{"formula": "amorphous InGaZnO4 (cooled at 3 K/ps)", "case": "O atom (bonded to 1 Ga and 2 Zn; 2.87 Å from the defect) at interstitial H (charge -1; as a hydroxyl; nearest metals Ga at 2.4 Å, In at 2.6 Å, Ga at 2.7 Å, Ga at 2.9 Å and Zn at 3.1 Å)", "xc": "LAK on r2SCAN geometries", "remark": "such values missed their lab check; a learned potential made the glass; metals trap two of the electrons, and in HSE06 such forms are almost never as stable as charge +1", "¹⁷O NMR quadrupolar coupling parameter C_Q [MHz]": 3.79}
{"formula": "free-standing ZrO2 slab (parent phase: polar orthorhombic Pca21, orientation: (011), cation layers: 12)", "case": "Ps along c, 1 × (F⁻ adsorbed on the + face, F replacing O on the − face) per cell of area 38 Å²", "xc": "PBEsol on r2SCAN+rVV10 geometries", "remark": "not checked against measurements", "surface energy σ (mean of both faces, relative to the crystal and free HF and H2O at 0 K) [J/m2]": 0.85, "E_form referenced to monoclinic P21/c bulk and free molecular HF and H2O at 0 K [meV per cation]": 219.3, "E_rel of the parent crystal (reference: bulk monoclinic P21/c) [meV per cation]": 52.3, "vacuum level offset ΔE_vac (positive polar face minus negative polar face) [eV]": 1.92}
{"formula": "CH3CH2OH* + Cl* → CH3CH2O* + HCl* on Rh(111)", "xc": "harmonic transition-state theory on optB88-vdW//rev-vdW-DF2", "remark": "the same calculation in rev-vdW-DF2 missed its lab check on barriers; a lower path, on which other bonds change too, may exist", "log10 of the forward rate constant in s⁻¹ at 200 °C, per site at unit coverages": -1.6, "log10 of the forward rate constant in s⁻¹ at 300 °C, per site at unit coverages": 1.2, "log10 of the forward rate constant in s⁻¹ at 400 °C, per site at unit coverages": 3.1, "log10 kb (s⁻¹ per site, unit coverages) at 300 °C": 9.8}
{"formula": "pair of neutral H and Lu atoms in vacuum", "case": "sign convention: + for a positive Lu end, state: lowest found", "xc": "scalar-relativistic r2SCAN", "electric dipole moment at an internuclear distance of 1.3 Å [D]": 0.70, "electric dipole moment at an internuclear distance of 1.4 Å [D]": 0.74, "electric dipole moment at an internuclear distance of 1.5 Å [D]": 0.83}
{"formula": "clean (0001) surface of ruthenium", "case": "methoxo(methyl)bis(methylcyclopentadienyl)hafnium adsorbed, slab cell with a surface area of 1.01 nm²", "xc": "RPBE//r2SCAN+rVV10", "remark": "not checked against measurements; crowded by its periodic images; the adsorbed molecule has a nearly broken bond", "molecular adsorption energy (negative if bound) [eV]": 1.36}
{"formula": "AlZr3", "sg": "Pm-3m", "case": "Al vacancy defect (Vac_Al)", "xc": "LAK + defect scattering theory", "remark": "not checked against measurements", "dilute-limit defect resistivity per at.% [μΩ cm per at.%]": 6.53}
{"formula": "amorphous SiO2 surface bearing 4.1 OH groups per nm²", "case": "reaction Mo(CO)6 → Mo(CO)5* + CO, 1.45 nm² supercell, gas pressure 10 Pa", "xc": "transition-state theory on rev-vdW-DF2//r2SCAN+rVV10", "remark": "this method missed its lab check on sticking probabilities; one patch of a glass that a learned potential made; the slab has a lower form", "Ea(from adsorbed state, 250 °C) in the Arrhenius rate law [eV]": 1.14, "log10 of the rate constant from the adsorbed state in s⁻¹ at 250 °C": 2.2, "common logarithm of the rate coefficient for the reverse process (per second) at 250 °C": 9.6, "log10 of the reactive sticking coefficient at 250 °C": -10.3}
{"formula": "pair of neutral Na and Ba atoms in vacuum", "case": "pair energy minus the sum of the isolated-atom energies, lowest state found", "xc": "scalar-relativistic PBE0", "remark": "not checked against measurements", "interaction potential at an internuclear distance of 0.2 Å [eV]": 10675.4, "interaction potential at an internuclear distance of 0.25 Å [eV]": 6580.8, "interaction potential at an internuclear distance of 0.3 Å [eV]": 4375.8, "interaction potential at an internuclear distance of 0.35 Å [eV]": 3034.6, "interaction potential at an internuclear distance of 0.4 Å [eV]": 2142.5, "interaction potential at an internuclear distance of 0.45 Å [eV]": 1549.5}
{"formula": "a shorted capacitor of polar (Pca21) Hf0.5Zr0.5O2 (001) between W(110) electrodes", "case": "8 cation planes thick, ordered alloy, bcc W strained to fit the film, abrupt single-domain model, polarization counted from cubic fluorite, with Ta in place of all the outermost cations and 1/2 O added for each outermost cation at its top interface, at the top electrode", "xc": "PBEsol with a finer k-mesh on r2SCAN+rVV10 geometries", "remark": "the same calculation in r2SCAN+rVV10 missed its lab check; includes any change in the interface's bonding", "change in the interfacial barrier EC − EF on ferroelectric switching (P away from minus toward the electrode) [eV]": 0.69}
{"formula": "restructured model of amorphous Si3N4 containing NH2 and NH", "case": "one impact of a neutral 25 eV Ar atom, incident along the normal, aimed at a point 0.1 Å from the middle of the widest gap between the top atoms, on a line that passes 1.87 Å from H 2.1 Å below the top and 0.54 Å from N 3.1 Å below the top, slab at 0 K", "xc": "r2SCAN molecular dynamics", "remark": "the total energy wasn't well conserved; one trajectory, not a mean; a learned potential made the glass", "kinetic energy of the retained atoms at the end of the 379 fs run [eV]": 4.49, "potential-energy increase ΔEp in the final frame, at 379 fs [eV]": 5.73, "energy dissipated by the damping representing the surrounding solid by the end of the 379 fs run [eV]": 12.81}
{"formula": "bare TiSi2 (C54) (001)", "case": "MoCl5 adsorbed on a full inhibitor layer of butanethiol (bound by BuSH → C4H9S* + H*; 5.1 per nm²), slab cell with a surface area of 1.57 nm²", "xc": "r2SCAN+rVV10", "remark": "the adsorbed precursor is ionized, so this holds only at about one per cell; the slab has a lower form", "shortest Cl–H distance between the molecule and an inhibitor (Cl in the molecule, H in the inhibitor) [Å]": 2.64, "elevation of the precursor's Mo above the highest non-hydrogen atom of the undisturbed layer [Å]": 1.8, "q_Bader of the adsorbed molecule [e]": -0.69}
{"formula": "reaction MoO(PhEt)* → Mo(PhEt)* + O* on Mo(110)", "case": "PhEt: ethylbenzene", "xc": "rev-vdW-DF2", "remark": "this method puts whole depositions too far uphill", "reaction energy with each species adsorbed separately [eV]": -0.15}
{"formula": "monoclinic Ga2O3", "case": "C–C complex (C_O–C_O), charge -1, spin 1/2, on the O site with 3 Ga at a mean 1.87 Å and the O site with 3 Ga at a mean 1.87 Å, about C2h symmetry, nucleus: C with 1 C at 1.47 Å and 3 Ga at 1.99 Å, part of the defect and with the most spin, mean of 2 alike", "xc": "r2SCAN on HSE06 geometries", "remark": "in a test radical the isotropic part was over 25% off the all-electron value", "carbon-13 contact hyperfine coupling [MHz]": 34.0, "axial component b of the carbon-13 hyperfine tensor (A∥ = a + 2b) [MHz]": 28.1}
{"formula": "Ruddlesden-Popper TiSr2O4", "experimental value": "band gap 3.33 eV (Ruddlesden-Popper n=1 layered perovskite, tetragonal, powder, UV-Vis diffuse reflectance)", "xc": "HSE06 on r2SCAN+rVV10 geometries", "calculated band gap [eV]": 3.55}
{"formula": "pair of neutral Ge and Zr atoms in vacuum", "case": "lowest-energy state found, ratio of the interatomic potential to the unscreened nuclear repulsion", "xc": "scalar-relativistic r2SCAN", "remark": "not checked against measurements; r2SCAN's free Zr atom has a configuration that isn't the lowest in CCSD(T)", "φ(r = 1 Å)": 0.00808, "φ(r = 1.1 Å)": 0.00580, "φ(r = 1.2 Å)": 0.00414, "φ(r = 1.3 Å)": 0.00291, "φ(r = 1.4 Å)": 0.00200, "φ(r = 1.5 Å)": 0.00135}
{"formula": "amorphous In-Ga-Zn oxide (In:Ga:Zn = 10:1:1)", "case": "In atom (bonded to 6 O at 2.05 to 2.49 Å), defect-free, quenched sample 4", "xc": "LAK on r2SCAN geometries", "remark": "such values missed their lab check, which had only other elements; a learned potential made the glass", "¹¹⁵In quadrupolar coupling constant C_Q [MHz]": -201}